DFT results

Q: What does RPBE give for Fe5Co4Ni (Cmmm)?
A: The density of states within about 0.2 eV of the Fermi level is 0.880 states/eV per atom, the spin polarisation near the Fermi level is -68.93 % and the largest spin moment on one atom is 2.778 μB.

Q: What does DFT (PBEsol) give for aluminum yttrium oxide (AlYO3) (P3m1, #156) (+1% biaxial strain in the (0001) plane)?
A: The volume is 11.9 Å³/atom.
Measurements on unstrained AlYO3 (P63/mmc) find a volume of 12.34 Å³/atom (diffraction).

Task: estimate the PBE+D3(BJ) result for ordered Hf0.5Ti0.5Se2 (P-3m1, #164) (on the lattice of HfTiS4).
Answer: mean distance to the nearest neighbour 2.568 Å and mean distance from the Se site to its 3 nearest neighbours 2.568 Å

Task: estimate the rev-vdW-DF2 result for rock-salt NaH.
Answer: theoretical band gap 3.87 eV

Q: What does MACE-MPA-0 (machine-learned potential) give for hafnium zirconium sulfide (HfZr2S6) (Immm, #71)?
A: The volume is 20.4 Å³/atom.

Q: What does PET-OMAD-S (machine-learned potential) give for barium niobium silver antimonide (BaNbAg2Sb4) (P4mm, #99)?
A: The shear modulus (Hill average) is 13.14 GPa, the Young's modulus (Hill average) is 36.71 GPa, the elastic constant C11 is 74.57 GPa, the elastic constant C12 is 71.09 GPa, the elastic constant C13 is 44.60 GPa and the elastic constant C33 is 71.69 GPa.

Task: estimate the DFT (PBE) result for Pd2B (I4/mcm) (remark: doubtful: it includes the strain energy of another functional's geometry).
Answer: energy of formation -0.05 eV/atom

Q: What does rVV10 give for cubic CdSe (F-43m, #216) (+0.5% uniaxial strain along [110])?
A: The volume is 30.1 Å³/atom.
When unstrained CdSe (P63mc) is measured, the volume is 28.05 Å³/atom (diffraction).

Task: estimate the DFT (PBEsol) result for hafnium tantalum nitride (HfTaN2) (P-3m1, #164).
Answer: energy of formation -1.32 eV/atom

Task: estimate the PW91 result for the Co-Ga compound CoGa3 (P42/mnm, #136) (-2% uniaxial strain along [100]).
Answer: theoretical band gap 0.00 eV
In the lab, unstrained CoGa3 (tetragonal, P42/mnm) shows a band gap of 0 eV (a metal, no gap).

Q: What does CHGNet 0.3.0 (machine-learned potential) give for kesterite MgCu2SnS4 (-0.75% uniaxial strain along [001])?
A: The volume is 20.9 Å³/atom.

Q: What does WC give for tungsten rhenium oxide (WRe3O12) (Pm, #6) (on the lattice of WMo3O12) (remark: doubtful)?
A: The density of states within about 0.4 eV of the Fermi level is 0.338 states/eV per atom.

Task: estimate the r2SCAN meta-GGA result for Ti2CN (P4/mmm, #123) (+1.6% uniaxial strain along [100]).
Answer: density of states within about 0.2 eV of the Fermi level 0.307 states/eV per atom, mean Fermi velocity 6.234 10⁵ m/s, energy relative to the unstrained cell 3.780 meV/atom and uniaxial stress, positive in tension 7.872 GPa

Task: estimate the DFT (PBE) result for lithium gold sulfide (LiAuS2) (C2/c, #15).
Answer: volume 20.3 Å³/atom

Q: What does PET-MAD-S 1.6 (machine-learned potential) give for scandium niobium gallium antimonide (ScNbGa2Sb2) (Amm2, #38) (+0.8% biaxial strain in the (001) plane)?
A: The volume is 20.1 Å³/atom.

Q: What does r2SCAN meta-GGA give for rhombohedral YOF (started as R-3m)?
A: The energy relative to the P4/nmm structure is -16.88 meV/atom.

Q: What does DFT (PBE) give for Ga2PBi (R3m) (-2% uniaxial strain along [0001])?
A: The lattice constant a is 4.230 Å, the lattice constant c is 20.57 Å, the density is 5.930 g/cm³, the mean distance to the nearest neighbour is 2.481 Å, the shortest distance from Ga to its first shell of neighbours is 2.360 Å and the longest distance from Ga to its first shell of neighbours is 2.759 Å.

Q: What does r2SCAN+D3(BJ) give for Al3B3N4As2 (P3m1) (at 3 GPa)?
A: The change in volume is -6.428 %.

Task: estimate the DFT (PBEsol) result for rock-salt YAs.
Answer: volume 23.8 Å³/atom
Measurements on it find a volume of 24.21 Å³/atom (diffraction).

Q: What does PET-MAD-S 1.6 (machine-learned potential) give for hafnium platinum silicide (HfPtSi2) (Pmn21, #31)?
A: The energy of formation is -0.64 eV/atom.

Task: estimate the AM05 result for magnesium zinc oxide (MgZn2O3) (P63mc, #186) (remark: doubtful: it includes the strain energy of another functional's geometry).
Answer: energy relative to the P3m1 order with 33% unlike pairs 0.183 meV/atom

Q: What does optB88-vdW give for ordered W0.5Mo0.5N (P-3m1, #164) (+0.5% uniaxial strain along [0001])?
A: The volume is 10.3 Å³/atom.

Task: estimate the MACE-MPA-0 (machine-learned potential) result for Ta2NbCo9 (R3m).
Answer: lowest optical phonon at the zone centre (negative if imaginary) 78.50 cm⁻¹

Q: What does r2SCAN meta-GGA give for ruthenium phosphide (Ru2P) (Pnma, #62) (+1% biaxial strain in the (001) plane, other dimensions held)?
A: The density of states within about 0.4 eV of the Fermi level is 0.852 states/eV per atom.

Task: estimate the DFT-LDA result for tantalum tungsten molybdenum phosphide (TaWMoP3) (P3m1, #156).
Answer: lattice constant a 3.214 Å, lattice constant c 9.630 Å, density 10.67 g/cm³, mean distance to the nearest neighbour 2.443 Å, shortest distance from W to its first shell of neighbours 2.432 Å and longest distance from W to its first shell of neighbours 2.442 Å

Q: What does rigid-ion Morse (force field) give for strontium calcium zirconium oxide (SrCaZr2O6) (Imm2, #44) (at 10 GPa)?
A: The volume is 13.0 Å³/atom.

Task: estimate the MACE-MPA-0 (machine-learned potential) result for SnReSe4 (P2/m) (remark: doubtful: it includes the strain energy of another functional's geometry).
Answer: energy of formation -0.17 eV/atom

Q: What does HSE06@PBE give for Mg2GeSiN4 (Pc) (-1% uniaxial strain along [100])?
A: The theoretical band gap is 5.01 eV.

Task: estimate the PET-OMat-S (machine-learned potential) result for the Nb-Mn-Al compound Nb3Mn8Al (P3m1, #156) (-2% biaxial strain in the (0001) plane).
Answer: energy relative to the unstrained cell 9.979 meV/atom and mean in-plane stress, positive in tension -6.506 GPa

Q: What does optB88-vdW give for Mn2NiO3 (P-3m1)?
A: The net moment is 0.00 μB/atom.

Q: What does PET-OMat-S+D3(BJ) (machine-learned potential) give for Bi3Te2S (P-3m1)?
A: The elastic constant C44 is 23.48 GPa.

Task: estimate the GLLB-SC result for a 2D sheet of ordered W0.5Mo0.5Se2 (remark: doubtful).
Answer: mean electron mass 0.46 m_e